Compound, Space group, Case, observed, Theory, n(589 nm) with excitonic effects
Al2Ge2O7, C2/m, -, -, HSE06+BSE, 1.859
Al2B3N5, Imm2, -, -, HSE06+BSE, 2.165
BaAl2O4, Ama2, -, BaAl2O4 (P63): refractive index = 1.683 (at 589 nm), HSE06+BSE, 1.750
RbPN2, Fd-3m, -, -, HSE06+BSE, 2.119
SnZrGe2O8, Imm2, -, -, HSE06+BSE, 2.082
Ba2F2ClBr, P4mm, -, -, HSE06+BSE, 1.884
H8N2IBr, P4mm, -, -, HSE06+BSE, 1.932
Mg4Si3GeN8, P1, -, -, HSE06+BSE, 2.204
N2H8AtCl, F-43m, -, -, HSE06+BSE, 1.958
YAlO3, R-3c, -1.2% biaxial strain in the (0001) plane, "unstrained YAlO3 (Pnma): refractive index = 1.95 (single crystal, at 370 nm, Ce-activated)", HSE06+BSE, 2.080
BiSrBaAsO6, R3, -, -, HSE06+BSE, 2.417
CaCs2Cl2I2, I4/mmm, +3% axial strain in the [100] direction, -, HSE06+BSE, 1.918
AlBN2, R3m, external pressure of 6 GPa, -, HSE06+BSE, 2.255
CaB2SiS6, P1, -, -, G0W0+BSE, 2.470
Ga4SrO7, C2/c, "+1.5% strain along [010], no Poisson relaxation", -, HSE06+BSE, 1.837
Mg2SiO4, P-3m1, -2.4% uniaxial strain along [1-100], "unstrained Mg2SiO4 (forsterite): refractive index = 1.67 (at 589 nm, single value for birefringent crystal)", HSE06+BSE, 1.752
magnesium germanium nitride (MgGeN2), R-3m, -1.5% equibiaxial strain in (10-10), -, HSE06+BSE, 2.484
C, Fd-3m, -1.2% uniaxial strain along [111], unstrained C (Fd-3m): refractive index = 2.4173 (at 589.3 nm), HSE06+BSE, 2.512
Ca3SSe2, P-3m1, at 1 GPa, -, HSE06+BSE, 2.491
BiLaO3, R-3, -, -, HSE06+BSE, 2.308
hafnium germanate (HfGeO4), Cmmm, external pressure of 10 GPa, -, HSE06+BSE, 2.065
magnesium sulfide (MgS), P4_2/mnm, -, "MgS (Fm-3m): refractive index = 2.271 (at 589 nm, 298 K)", HSE06+BSE, 2.223
rhombohedral perovskite lanthanum gallate, -, "-3% strain along [0001], no Poisson relaxation", -, HSE06+BSE, 2.173
zirconium germanate (ZrGeO4), I4_1/amd, "+1% biaxial strain in (001), no Poisson relaxation", -, HSE06+BSE, 2.108
zinc blende aluminum nitride, -, +1% equibiaxial strain in (001), unstrained AlN (P63mc): refractive index = 2.15 (infrared), G0W0+BSE, 2.269
strontium zinc oxide (SrZnO2), Pnma, external pressure of 8 GPa, -, HSE06+BSE, 2.060
SnHf2GeO8, I-4m2, -, -, G0W0+BSE, 2.010
rock salt strontium oxide, -, -, refractive index = 1.87 (average index), HSE06+BSE, 2.083
RbBeCl3, Cmc21, "+2.4% uniaxial strain along [001], other dimensions held", -, HSE06+BSE, 1.744
zinc silicate phase III, -, +4.5% [001]/[010] shear strain, unstrained Zn2SiO4 (R-3): refractive index = 1.72, HSE06+BSE, 1.792
lanthanum yttrium oxide (LaYO3), P-3m1, external pressure of 5 GPa, -, G0W0+BSE, 2.166
AgAlS2, R-3m, -, "AgAlS2 (chalcopyrite, I-42d): refractive index = 2.3", HSE06+BSE, 2.900